Calculated properties

| crystal | symmetry | case | theory | remark | result | experiment |
|---|---|---|---|---|---|---|
| rock-salt titanium(IV) carbide | - | +2% strain along [001], no Poisson relaxation | GGA-PBE | without LO-TO splitting | highest Γ-point phonon frequency 510 1/cm | - |
| Ge2SSe | P21/m | - | LDA | - | volume per atom 20.4 Å^3/atom | - |
| ordered ZnSe0.25Te0.75 | I-42m, no. 121 | - | r²SCAN | - | effective mass of electrons 0.12 m₀ | - |
| Sc6InN7 | Immm, no. 71 | - | PET-MAD-S 1.6 (machine-learned potential) | - | bulk modulus B 195 GPa | - |
| CSi11 | P3m1, no. 156 | - | GGA-PBE | - | ΔE_f 0.16 eV/atom | - |
| NiAs-type SnCu | - | - | GGA-PBEsol | - | volume per atom 18.4 Å^3/atom | volume 19.33 Å³/atom (diffraction) |
| In6GaPAs6 | R3m | - | r²SCAN | - | ΔE_f -0.37 eV/atom | - |
| Si3GeSn2 | Imm2, no. 44 | uniaxially strained by +1% along [010] | GFN1-xTB (tight binding) | - | volume per atom 25.6 Å^3/atom | - |
| ordered Ga0.5Al0.5Sb | P3m1, no. 156 | - | GGA-PBEsol | - | elastic tensor component C33 112.0 GPa; elastic tensor component C44 23.45 GPa; Poisson's ratio (Voigt–Reuss–Hill average) 0.265; Vickers hardness (empirical model) 4.429 GPa; polycrystalline longitudinal sound velocity 4.325 km/s; polycrystalline shear wave velocity 2.447 km/s | Ga0.5Al0.5Sb (alloy, F-43m): Knoop hardness 3.29 GPa (polycrystal) |
| HfZn2Ge | P4/mmm | - | GGA-PBEsol | - | bulk modulus B 116 GPa | - |
| BaSnZr2O6 | Pmm2, no. 25 | - | AM05 | doubtful | hole effective mass m_h* harmonically averaged over directions 2.306 m₀ | - |
| ordered W0.5Mo0.5O3 | P4mm, no. 99 | (001) biaxial strain, ε_∥ = -2.4%, ε_⊥ = 0 | PET-OMat-S (machine-learned potential) | without LO-TO splitting | highest Γ-point phonon frequency 1059 1/cm | - |
| HfMoSi | Pnma, no. 62 | +2.25% [100]/[010] shear strain | GGA-PBEsol | - | density of states within about 0.4 eV of the Fermi energy 0.438 states/eV per atom; ΔE vs. the undeformed cell 3.690 meV atom⁻¹; shear stress 3.258 GPa | - |
| HfTi2Si3C6 | P31m | - | MACE-MPA-0 (machine-learned potential) | - | volume per atom 12.1 Å^3/atom | - |
| NbWO4 | I-4m2, no. 119 | - | r²SCAN | - | density of states within about 0.2 eV of the Fermi energy 0.235 states/eV per atom | - |
| Cr3Co2ZnO8 | R-3m, no. 166 | - | r²SCAN | - | largest single-site spin moment (m_max) 2.790 μB | - |
| t-zirconium(IV) oxide | - | under 3 GPa | r²SCAN | - | volume per atom 11.1 Å^3/atom | ZrO2 (P42/nmc) at ambient pressure: volume 11.16 Å³/atom (diffraction) |
| TaSbS5 | Cmcm | - | MACE-MPA-0 (machine-learned potential) | - | ΔE_f -0.10 eV/atom | - |
| Lu2In3Al3 | Pmm2 | on the lattice of Lu2In3Ga3 | LDA | doubtful | density of states within about 0.2 eV of the Fermi energy 0.387 states/eV per atom | - |
| Ce2ScLuO6 | P3m1, no. 156 | - | GGA-PBE | - | volume per atom 14.1 Å^3/atom | - |
| Al5GaP6 | P31m, no. 157 | - | GGA-PBE | - | G_H 46.18 GPa; modulus of elasticity (Hill average) 116.6 GPa; elastic tensor component C11 149.4 GPa; elastic tensor component C12 54.66 GPa; elastic tensor component C13 39.41 GPa | - |
| Li2AgF3 | P-3m1 | - | GGA-PBE | - | ΔE_f -2.28 eV/atom | - |
| CaHfO2 | R3m, no. 160 | - | GGA-PBEsol | - | computed VBM–CBM gap 0.35 eV | - |
| SiO2 (silicon(IV) oxide) | Fd-3m, no. 227 | ε_biax = -0.5% in the (111) plane | PET-OMAD-S+D3(BJ) (machine-learned potential) | - | ΔE vs. the undeformed cell 0.725 meV atom⁻¹; average in-plane normal stress (+ tensile, − compressive) -1.371 GPa | - |